Computed values

In experiments on bulk LiNbO3 (R3c), the smallest direct gap is 4.0 eV (single crystal, 298 K, direct transition). With GGA-PBEsol, we obtain for the (0001) surface of ilmenite-type LiNbO3 (R-3) (9.4 Å film) a calculated minimum direct band gap of 4.057 eV.
In experiments on bulk Ta2O5 (Amm2), the band gap is 4.0 eV (powder, diffuse reflectance). Calculations on orthorhombic Ta2O5 (010) (Pmmn, No. 59) (slab thickness = 19.7 Å) with GGA-PBE yield a calculated minimum direct band gap of 2.044 eV.
With HSE06@PBE, we obtain for monoclinic Li4SiGeO6 (010) (Cm, No. 8) (slab thickness = 14.2 Å) a calculated minimum direct band gap of 6.073 eV.
With HSE06@PBE, we obtain for trigonal ZnSiN2 (11-20) (P3m1, No. 156) (slab thickness = 4.6 Å) a calculated minimum direct band gap of 2.508 eV.
Calculations on trigonal GaAl2AsSb2 (P3m1, No. 156) with GGA-PBEsol (remark: doubtful: the gap is so narrow that the bands may be crossed or inverted) yield a calculated minimum direct band gap of 0.045 eV.
Calculations on an isolated sheet of rhombohedral ScSbSe2Te (R3m, No. 160) (2-layer slab) with LAK (remark: doubtful: the gap is so narrow that the bands may be crossed or inverted) yield a calculated minimum direct band gap of 0.056 eV.
With r²SCAN, we obtain for trigonal AlBN2 (11-20) (P3m1, No. 156) (slab thickness = 12.8 Å) a calculated minimum direct band gap of 2.306 eV.
Calculations on an isolated sheet of monoclinic HfSSe (P2/m, No. 10) (1L) with MS2 yield a calculated minimum direct band gap of 0.860 eV.